DFT results

When the (101) face of ScZr3N4 [C2/m] is calculated with r2SCAN meta-GGA, the work function is 2.0 eV.
When Sc2SiSe [Cmcm] is calculated with r2SCAN+rVV10, the mass density is 4.30 g/cm^3, the energy above the convex hull of competing phases is 0 meV/atom, the cohesive energy is 5.39 eV per atom and the total density of states (TDOS) at EF is 0.44 per eV per atom.
We ran r2SCAN+rVV10 on Cu2HgSnTe2S2 [C2] and found that its mass density is 6.33 g/cm^3, its energy above the convex hull of competing phases is 55 meV/atom and its cohesive energy is 3.19 eV per atom.
We ran r2SCAN meta-GGA on half-Heusler ScRhTe and found that its E_form is -1.2 eV per atom.
We ran HSE06 hybrid DFT on chalcopyrite AgGaTe2 and found that its calculated bandgap energy is 1.2 eV. As measured, AgGaTe2 (I-42d) has a band gap of 1.32 eV (chalcopyrite, 300 K).
We ran r2SCAN meta-GGA on MnCo3Ga4 [P4/mmm] (remark: not an altermagnet) and found that its degree of spin polarisation of a current flowing in the best direction is 0.00 %, its largest altermagnetic splitting between spin-up and spin-down bands is 0.00 eV and its average AM spin splitting is 0.000 eV.
When ordered Cd0.25Zn0.75Se [P-43m] is calculated with r2SCAN+rVV10, the rigidity modulus is 24 GPa and the elastic modulus is 64.5 GPa.
When Mg4Nb2O9 [P-3c1] is calculated with r2SCAN meta-GGA, the E_form is -3.0 eV per atom. In the lab, it shows a formation enthalpy of -4424 kJ/mol (powder, DSC heat of reaction of MgO with Nb2O5).